{"formula": "KF", "sg": "Fm-3m", "expt.": "highest zone-centre phonon 185.8 cm⁻¹", "xc": "DFT (r2SCAN)", "remark": "without LO-TO splitting", "highest zone-center phonon frequency [cm-1]": 193}
{"formula": "Ca3B2N4", "sg": "R-3m", "xc": "DFT (r2SCAN)", "remark": "without LO-TO splitting", "highest zone-center phonon frequency [cm-1]": 1774}